Simulation summary

Q: What does PBE+D3(BJ) give for distorted 1T-NbTe2 (+0.8% biaxial strain parallel to (001))?
A: The volume per atom is 25 A^3/atom.
Experimentally, unstrained NbTe2 (C2/m) has a volume of 26.20 Å³/atom (diffraction).